Simulation summary

crystal, symmetry, system, functional, remark, result, expt.
ordered Ge₀.₇₅Si₀.₂₅, "P3m1, #156", +5.4% shear strain between [1-100] and [0001], Tersoff (force field), -, E(ε) − E(0) 10.32 meV per atom; tangential stress 2.752 GPa, -
BaSrHfPbO6, Pmm2, -, GGA-PBEsol, without LO-TO splitting, ω_max(Γ) 756 1/cm, -
SnPb₂O₆, "C2/m, #12", -, mBJ, -, theoretical lowest direct band-gap energy E_dir 0.896 eV, -
CaGa2, Fd-3m, -, GGA-PBEsol, -, mean density of states in a window of roughly ±0.2 eV centred on E_F 0.464 states/eV per atom, -
NaTi₂VF₁₁, "C2/m, #12", -, PBE+U, -, volume 13.4 Å³ per atom, -
TiRuO4, P21/c, -, GGA-PBE, -, ΔH_f -1.79 eV per atom, -
zincblende aluminum monophosphide, "F4̄3m, #216", on the lattice of GaP, GGA-PBE, -, static relative permittivity 10.4, unstrained AlP (F-43m): static permittivity = 9.8 (compilation)
K4Cl3Br, R-3m, +1% biaxial strain in the (0001) plane, GGA-PBEsol, -, out-of-plane strain ε_⊥ for the (0001) orientation -1.065 %, -
GaAlAs2, P3m1, P3m1 order with 50% unlike pairs, GGA-PBEsol, -, volume 22.8 Å³ per atom, -
rocksalt gallium monophosphide, "Fm3̄m, #225", -, GGA-PBEsol, -, density 5.080 g/cm^3; mean nearest-neighbour distance 2.544 Å; a 5.087 Å; shortest distance between gallium and a neighbouring atom 2.544 Å, "GaP (cubic -43m, F-43m): density = 4130 kg/m³"
nickel (Ni), "Im3̄m, #229", -, CHGNet 0.3.0 (machine-learned potential), -, volume 10.8 Å³ per atom, "Ni (Fm-3m): volume = 10.94 Å³/atom (293 K, diffraction)"
Ba2ZrTiO6, P4/mmm, +1% uniaxial strain along [001], rigid-ion Morse (force field), -, E(ε) − E(0) 1.040 meV per atom; uniaxial tensile stress (negative in compression) 2.370 GPa, -
Nb₂CN, "P4/mmm, #123", -, r²SCAN, -, a 3.143 Å; unit cell dimension c 4.448 Å; density 8.008 g/cm^3; mean nearest-neighbour distance 2.222 Å; distance from nitrogen to the closest atom in its first coordination shell 2.222 Å; maximum first-shell bond length around nitrogen 2.224 Å, -
Cs4Ni2O5, C2/c, -, PBE+U, -, net spin moment 0.00 μ_B/atom, -
PtNiGeSi, Pm, +3% biaxial strain in the (001) plane, GGA-PBE, -, mean density of states in a window of roughly ±0.2 eV centred on E_F 0.331 states/eV per atom; E(ε) − E(0) 17.15 meV per atom; mean in-plane stress σ_∥ (positive = tensile) 6.004 GPa, -
rorisite (CaFCl), P4/nmm, -, PET-MAD-S 1.6 (machine-learned potential), -, volume 17.2 Å³ per atom, volume = 17.23 Å³/atom (diffraction)
MgZnAs₂O₇, "C2, #5", C2 order with 33% unlike pairs, GGA-PBEsol, "doubtful: the cells may differ in a second way, such as a distortion that only some of them made, so their differences needn't come from the stated change", density 4.497 g/cm^3; mean nearest-neighbour distance 1.767 Å, -
Sb₂CO, "P6̄m2, #187", at 15 GPa, GGA-PBEsol, -, mean density of states in a window of roughly ±0.2 eV centred on E_F 0.339 states/eV per atom; average electron speed at the Fermi level 5.843 10⁵ m/s, -
LiInSi₂O₆, "Pmm2, #25", -, MACE-MPA-0 (machine-learned potential), -, ΔH_f -2.33 eV per atom, -
rocksalt tin monoarsenide, -, +3.6% shear strain between [110] and [001], GGA-PBEsol, "doubtful: the k-mesh, or the interpolation on it, may be too coarse", E(ε) − E(0) 2.226 meV per atom; tangential stress 0.927 GPa, -
Zr₃Si₃N₈, "R3, #146", -1% uniaxial strain along [0001], GGA-PBE, -, m_e* 0.96 mₑ, -
BaSr₂O₃, "P3̄m1, #164", P-3m1 order with 17% unlike pairs, GGA-PBEsol, -, volume 18.1 Å³ per atom, -
In₂AlN₃, "Cmc2₁, #36", -2% uniaxial strain along [010], GGA-PBEsol, -, theoretical band-gap energy 0.92 eV, -
IrPt₂NiAl₄, "Pmm2, #25", -, GGA-PBE, -, mean density of states in a window of roughly ±0.2 eV centred on E_F 0.353 states/eV per atom, -